Compound; Space group; Method; Result; measured
stannite InZn2CuS4; -; HSE06 hybrid DFT; calculated min. direct gap 2.057 eV; -
CuNa2RbO2; I4/mmm; DFT (PBEsol); "lowest ω_opt(Γ) (< 0 if imaginary) 54.47 cm^-1; average lattice thermal conductivity at 300 K 1.620 W/m·K; phonon thermal conductivity perpendicular to the c-axis at 300 K 1.904 W/m·K; lattice thermal conductivity κL along c at 300 K 1.052 W/m·K; average lattice thermal conductivity of the isotopically pure crystal at 300 K 1.625 W/m·K; mean clamped-ion dielectric constant 3.587"; -
HgCd5Te6; P31m; optB86b-vdW; calculated band gap Eg 0.3 eV; -
Ruddlesden–Popper CdCs2Cl4; -; HSE06 hybrid DFT; calculated band gap Eg 4.5 eV; CdCs2Cl4 (Ruddlesden-Popper n=1, I4/mmm): optical gap 4.91 eV (nanostructure, 11 nm, diffuse reflectance UV-vis)